## lead sulfide (PbS) in Pnma
GW (G0W0 from r²SCAN) results
calculated direct gap E_g^dir: 1.85 eV
quasi-particle pole strength at the valence band top: 0.76
Z(CBM): 0.80
calculated band gap in the presence of spin-orbit coupling: 1.41 eV
calculated lowest direct energy gap with spin–orbit effects: 1.41 eV
experimental value: PbS (Fm-3m): band gap = 0.41 eV (powder, diffuse reflectance); PbS (rocksalt, Fm-3m): smallest direct gap = 0.41 eV (300 K, direct)

## B2 Ba2 O6 Sr1 in R-3m
DFT (r2SCAN) results
mean Bader charge on barium atoms: 1.60 e
mean Bader charge on strontium atoms: 1.63 e
mean Bader charge on boron atoms: 2.39 e
mean Bader charge on oxygen atoms: -1.60 e

## As1 Na2 Te2 in P2_12_12_1
r²SCAN+rVV10 shifted to the HSE06 gap results
zero-frequency electronic refractive index: 2.75
electronic contribution to the dielectric constant: 7.59
RI at 589 nm: 3.30
long-wavelength birefringence: 0.201
Δn at 589 nm: 0.515
photon energy at which the direct absorption coefficient reaches 1 μm⁻¹: 1.76 eV

## Ce2 Ge5 Rh3 in Ibam
DFT (r2SCAN) results
electronic density of states at the Fermi level N(E_F): 0.69 per eV per atom

## Al1 Pd1 Ru1 Ti1 in P4mm
DFT (r2SCAN) results
average imaginary part of the interband relative permittivity (800–2500 nm): 20

## Ga1 Mo1 Sc1 in Imma
DFT (r2SCAN) results
mean Sc Bader volume: 11.9 Å^3
mean Mo Bader volume: 21.7 Å^3
mean Ga Bader volume: 19.1 Å^3

## ScTiNiCu in F-43m
DFT (r2SCAN) results
ε″ (interband, 0.5 eV): 79
ε″ (interband, 0.75 eV): 39
ε″ (interband, 1 eV): 22
ε″ (interband, 1.25 eV): 17
ε″ (interband, 1.5 eV): 12
ε″ (interband, 2 eV): 9.2

## Pb3 Zr5 in P6_3/mcm
DFT (r2SCAN) results
ρλ along the worst axis: 38.4 ×10⁻¹⁶ Ω m²